DFT (PBE) run on LiAg₃O₂ (Ibam) finished: volume per atom = 14.5 Å3/atom; vs observed: volume = 14.10 Å³/atom (diffraction)